Simulation summary

At the HSE06@PBE level, hexagonal S1 Se1 W1 (space group P-6m2) shows a computed band gap of 1.3 eV. Measurements on S1 Se1 W1 (P3m1) find an optical gap of 1.89 eV (film, 1 layer, 4 K, reflectance contrast and photoluminescence).
According to PBEsol, tetragonal ordered Cs0.5Rb0.5SrI3 (space group P4/mmm) has a volume of 51 Å³/atom.
At the SCAN level, tetragonal Ba2 Nb1 O6 Zr1 (space group P4/mmm) shows a density of states within about 0.2 eV of the Fermi level of 0.228 states/eV per atom.
At the PBE level, a 2D sheet of ZnAl2S4 (zinc thioaluminate) shows an electron affinity of 3.4 eV.